At the r²SCANh level, TmCsS2 (R-3m, #166) shows a net moment of 0.5 μB per atom.

According to r2SCAN, VGaCu2S4 (I-4, #82) has a net moment of 0.2 μB per atom.

According to r2SCAN, Ni3RuCaO8 (R-3m, #166) has a net moment of 0.4 μB per atom.

At the BLYP level, Bi3RuFe2O9 (C2/m) shows a net moment of 0.6 μB per atom.

According to N12, MnGe4Te5 (I4, #79) (remark: not the ground state) has a net moment of 0.5 μB per atom.

According to PBEsol, Ir4Fe11Mn (Pm-3m, #221) (+0.8% biaxial strain parallel to (001)) has a net moment of 2.1 μB per atom.

According to HSE03, Co2Ag3Ni3 (Amm2) has a net moment of 0.8 μB per atom.

At the r2SCAN level, Co6Ti4ScMg (I4/mmm, #139) shows a net moment of 0.3 μB per atom.

At the r²SCAN+rVV10 level, C10H10FeN4O10 (P-1, #2) (under 1.5 GPa) shows a net moment of 0.1 μB per atom.

According to optPBE-vdW, thortveitite-type manganese pyroarsenate (spin-polarized, FM) has a net moment of 0.9 μB per atom.

At the BLYP+U+SOC level, AlNdSi2 (P-3m1, #164) (+1.6% biaxial strain parallel to (0001)) shows a net moment of 0.8 μB per atom.

According to LDA, TiGe (P-6m2, #187) (constrained to the SnGe lattice) has a net moment of 0.3 μB per atom.

At the OFR2 level, FeBaSbO6 (P312, #149) (alternating spin-up and spin-down (10-10) planes) shows a net moment of 0.0 μB per atom.

According to WC, Mn2NiMg3 (P4/mmm) has a net moment of 1.1 μB per atom.

At the LDA level, MnNi5 (P-62m) shows a net moment of 0.9 μB per atom.

According to mBEEF, Ce4Ba3O9 (R3, #146) has a net moment of 0.2 μB per atom.

According to PBEsol, Cu2Ni7 (C2/m, #12) has a net moment of 0.4 μB per atom.

According to mBEEF, Sn2FeCa (Cmcm, #63) has a net moment of 0.0 μB per atom.

At the HSE06 level, manganese ditelluride (Cmce, #64) (+0.8% biaxial strain parallel to (001)) shows a net moment of 1.0 μB per atom.

At the mBEEF level, NaRuO3 (R-3c) (remark: not the ground state) shows a net moment of 0.4 μB per atom.

At the r²SCAN+rVV10 level, C8H20AsLiO4 (C2/c, #15) (under 6 GPa) shows a net moment of 0.1 μB per atom.

At the BEEF-vdW level, Ni2RuCo (Pmm2, #25) (P4mm-type ordering) shows a net moment of 0.5 μB per atom.

At the r2SCAN level, L12 Pt3Co (under uniaxial strain of +1.5% in the [110] direction) shows a net moment of 0.8 μB per atom. Measurements on unstrained Co0.25Pt0.75 (Pm-3m) find a saturation moment per atom of 0.7 μB.

At the r2SCAN level, Zn2GdGe2 (I4/mmm, #139) shows a net moment of 1.4 μB per atom.

At the MS0 level, LiNi5 (P-62m) shows a net moment of 0.6 μB per atom.

According to PBEsol, Co7Fe (Pmmm, #47) has a net moment of 1.7 μB per atom.

At the PBEsol level, a two-dimensional structure of titanium trichloride shows a net moment of 0.2 μB per atom.

At the HSE06 level, Cr2Ti2C3 (R-3m, #166) (constrained to the Ti2Mo2C3 lattice) (remark: doubtful: the cells may be in different spin or electronic states, so their differences needn't come from the stated change) shows a net moment of 0.7 μB per atom.

At the PBEsol+U+SOC level, PtEu (P6_3/mmc, #194) shows a net moment of 3.5 μB per atom.

At the LDA+U level, H4MnO2Cl2 (C2/m, #12) (uniaxial strain ∥ [001]: +3%, transverse dimensions constant) (remark: not the ground state) shows a net moment of 0.6 μB per atom.

At the HSE06 level, BaCaMnO4 (Fmm2) shows a net moment of 0.0 μB per atom.

According to PBEsol, AlAgPtMo (F-43m, #216) has a net moment of 0.3 μB per atom.